First-principles data

When delta-HfN is calculated with PBE, the compression modulus is 269 GPa. Experiment gives it a bulk modulus of 306 GPa (rock salt, from single-crystal elastic constants).
When orthorhombic ZrSnS₄ (space group Imma) is calculated with MACE-MPA-0 (machine-learned potential), the compression modulus is 40 GPa.
We ran PET-OMAD-S (machine-learned potential) on monoclinic YScAlN₃ (space group Cm) and found that its compression modulus is 194 GPa.
When fcc Cu is calculated with PBEsol, the compression modulus is 166 GPa. Experimentally, Cu (Fm-3m) has a bulk modulus of 131 GPa (approximate).
When orthorhombic Hg₇S₆Se (space group Imm2) is calculated with PET-OMat-S (machine-learned potential), the compression modulus is 47 GPa.
We ran MACE-MPA-0 (machine-learned potential) on rhombohedral Al₄BiAs₂Sb (space group R3m) and found that its compression modulus is 56 GPa.
When tetragonal ordered HgS₀.₅Se₀.₅ (space group P4̄m2) is calculated with PBEsol, the compression modulus is 55 GPa.
When monoclinic LuAlTa₂O₈ (space group P2) is calculated with SevenNet-l3i5 (machine-learned potential), the compression modulus is 184 GPa.
When hexagonal InN (space group P6₃/mmc) is calculated with r2SCAN+rVV10, the compression modulus is 177 GPa. In the lab, InN (wurtzite, P63mc) shows a bulk modulus of 144 GPa (X-ray diffraction).
We ran PET-OMat-S (machine-learned potential) on trigonal TiMoN₂ (space group P3m1) and found that its compression modulus is 296 GPa.
We ran r2SCAN on gray selenium (Se) (remark: doubtful: it relaxed to a cell whose proportions differ from the given one's by over 8%) and found that its compression modulus is 14 GPa. Experimentally, it has a bulk modulus of 8.3 GPa (298 K).
When LiAsI4 (space group C2/m) is calculated with r2SCAN+D3(BJ), the compression modulus is 16 GPa.
When trigonal CoNiPCl (space group P3m1) is calculated with PET-OMat-S (machine-learned potential), the compression modulus is 63 GPa.
When ST12 Ge is calculated with GFN1-xTB (tight binding), the compression modulus is 59 GPa. As measured, Ge (P43212) has a bulk modulus of 76 GPa (Ge-III, st12, pressure derivative fixed at 5, compression).
We ran PBEsol on trigonal CdZnSSe (space group P3m1) (same cell size and shape as HgZnSSe) and found that its compression modulus is 59 GPa.
We ran PBE on cubic BeTe (space group F4̄3m) and found that its compression modulus is 57 GPa. As measured, it has a bulk modulus of 66.8 GPa (zinc blende (B3), powder, 300 K).
When orthorhombic ordered InP₀.₄As₀.₆ (space group Imm2) is calculated with PET-MAD-S 1.6 (machine-learned potential), the compression modulus is 59 GPa.
We ran LDA on galena (PbS) (space group Fm3̄m) and found that its compression modulus is 65 GPa. Experimentally, PbS (Fm-3m) has a bulk modulus of 52.88 GPa (galena, 298 K).
When CuAu-ordered Al₀.₅Ga₀.₅N is calculated with LDA, the compression modulus is 207 GPa.
When YTe (space group P63/mmc) is calculated with LDA, the compression modulus is 73 GPa. When YTe (Fm-3m) is measured, the bulk modulus is 67 GPa (powder, high-pressure energy-dispersive XRD).
When RhNiAl2 (space group P4/mmm) is calculated with MACE-MPA-0 (machine-learned potential), the compression modulus is 182 GPa.
We ran PET-OMat-S (machine-learned potential) on monoclinic Fe₂Pt₂PdNi (space group Cm) and found that its compression modulus is 160 GPa.
We ran PBE on MgSnN2 (space group P3m1) (on the lattice of MgGeN2) and found that its compression modulus is 220 GPa.
When rhombohedral V₂WHf₂C₅ (space group R3̄m) is calculated with MACE-MPA-0 (machine-learned potential), the compression modulus is 317 GPa.